DFT results

La-Mg-Ga compound LaMg3Ga2 in P6/mmm by r²SCAN -> V/N 23.1 A^3/atom
MnFeGaO4 in Imma by r2SCAN+U -> V/N 10.8 A^3/atom
Gd-Rh-Ir compound Gd2RhIr in Fm-3m by r²SCAN -> V/N 20.5 A^3/atom
HfPtGe (hafnium platinum germanide) in Pnma by PBEsol -> V/N 16.5 A^3/atom
CdTa2O6 (cadmium tantalum oxide) in Pbcn by HSE06 -> V/N 12.2 A^3/atom
AlS (aluminum sulfide) in R3m by r2SCAN+rVV10 -> V/N 21.8 A^3/atom
Bi2GeTe4 in R-3m by r2SCAN+rVV10 -> V/N 32.5 A^3/atom; vs lab value: volume = 29.61 Å³/atom (diffraction)
BaBe2N2 in I4/mcm by r²SCAN -> V/N 13.4 A^3/atom